In the lab, LaP (Fm-3m) shows a volume of 27.34 Å³/atom (diffraction). Within PBE, rock-salt LaP [Fm-3m, no. 225] is found to have a volume per atom of 28 Å3/atom.